CuZnTeI (space group R3m)
functional: r²SCAN+rVV10
energy of formation: -0.3 eV/atom

Co₈OsO₄(SO₄)₇ (space group #6)
functional: HSE
energy of formation: -1.4 eV/atom

Ba₄Zr₄Al₁₄Te (space group #10)
functional: GGA-PBEsol
energy of formation: -0.4 eV/atom

Y₂Pd₆B (space group #166)
functional: GGA-PBEsol
energy of formation: -0.9 eV/atom

TaTc₂₄Ge₄ (space group #217), spin polarization neglected
functional: r²SCAN
energy of formation: 0.0 eV/atom

RbNb₄O₁₀ (space group #2)
functional: r²SCAN
energy of formation: -2.8 eV/atom

B2 NiGa (space group Pm-3m)
functional: r²SCAN
energy of formation: -0.4 eV/atom
experiment: formation enthalpy = -0.465 eV per atom (give or take 0.02, by high-temperature direct synthesis calorimetry)

GaV₃O₉ (space group #15)
functional: r²SCAN
energy of formation: -2.4 eV/atom

Zr₆TaAlC₈ (space group #225)
functional: r²SCAN
energy of formation: -0.7 eV/atom

Sc₁₅Hf₇Al₁₃C₂₈ (space group #146)
functional: r²SCAN
energy of formation: -0.7 eV/atom

ludwigite Cu₂AlO₂(BO₃)
functional: HSE
energy of formation: -1.9 eV/atom

Hf2Ag2N (space group P-3m1)
functional: r²SCAN
energy of formation: -0.7 eV/atom